Computed values

r2SCAN+rVV10 gives L12 ZnPt3 (Pm-3m) a cell volume per atom of 14.6 Å3/atom. Measurements on it find a volume of 14.75 Å³/atom (diffraction).
rVV10 gives N3SO2F (Cc) (pressure: 1 GPa) a cell volume per atom of 13.2 Å3/atom.
r²SCAN gives Mg5CdPt4Au2 intermetallic (I4/mmm) (pressure: 15 GPa) a cell volume per atom of 14.9 Å3/atom.
WC gives MgZr2Rh intermetallic (P4mm) a cell volume per atom of 19.2 Å3/atom.
r²SCAN predicts that Li6PO5Cl (F-43m) has a cell volume per atom of 10.6 Å3/atom.
optPBE-vdW gives 2H-SnS2 (P-3m1) a cell volume per atom of 24.2 Å3/atom.
r²SCAN predicts that RbSrCO3F (P-6m2) has a cell volume per atom of 16.6 Å3/atom. In the lab, RbSrCO3F (P-6m2) shows a volume of 16.65 Å³/atom (293 K, diffraction).
revPBE0 gives Hg2Ge2N3As (C2) a cell volume per atom of 17.0 Å3/atom.